First-principles data

When Sb2O5 (C2/c) is measured, the volume is 11.37 Å³/atom (diffraction). Calculations on Sb2O5 (Pbam) with DFT-r2SCAN yield a cell volume per atom of 12.2 Å^3/atom.